Computed values

Y8BiSc7O24 in P-1 / r2SCAN0 / energy of formation -3.7 eV per atom
As2Te2S in R-3m, #166 / r2SCAN with spin-orbit coupling / inversion energy by r2SCAN (negative if inverted) 0.60 eV
Y2ScS3 in P-3m1, (10-12) surface / r²SCAN / surface energy 0.6 J/m²
Ge15VTe8Se8 in P1, #1 / r²SCAN / largest atomic moment 2.51 μB / magnetisation 0.00 T / lead of parallel spins over the best other order -3 meV per magnetic atom
Tl3NbTe4 in I-43m, (110) surface / r²SCAN / adsorption energy of whole H2O in r2SCAN -0.33 eV
Cr2GeO5 in Cmcm / HSE / computed band gap 3.6 eV
o-ytterbium manganite / r2SCAN+U / volume 11 Å³ per atom [experiment: volume = 11.02 Å³/atom (diffraction)]
BaCu3O4 in Cmmm, #65 / r2SCAN+U, with HSE06's ε∞ / highest vibration at Γ, with the longitudinal shift 662 cm⁻¹
(100)-oriented CuV5O12 surface in C2, #5 / r2SCAN+U / adsorption energy of H2O on a metal or metalloid ion -0.60 eV / adsorption energy of NH3 on a metal or metalloid ion -0.96 eV / adsorption energy of H2O on a metal or metalloid ion less that of NH3 0.36 eV
SrAlSiH in P3m1, #156 / r2SCAN+rVV10 / volume 19 Å³ per atom
TlSbP2Se6 in P21 / r2SCAN+rVV10 / energy of formation -0.3 eV per atom
Ti3Mn2Rh in P-3m1, #164 / r²SCAN / energy of formation -0.4 eV per atom
alpha-molybdenum diboride in P6/mmm, #191 / RPA on RPBE's orbitals, for r2SCAN's lowest face / surface energy by the RPA 1.28 J/m²
Sn5Te7 in C2/m, #12, temperature: 800 / PET-MAD / difference between the largest and the smallest expansion along the cell's axes, from 300 K to 800 K, in dynamics under a universal potential 8.5 10⁻⁶/K
TaW5 in Cmmm, #65 / revTPSS / volume 16 Å³ per atom
Sr2Pr2NiCrO8 in Amm2, #38, element: Cr / PBEsol+U+V / mean U by linear response 6.84 eV / mean V to the ligands by linear response 1.06 eV / d share of the valence-band top by PBEsol+U+V 12 %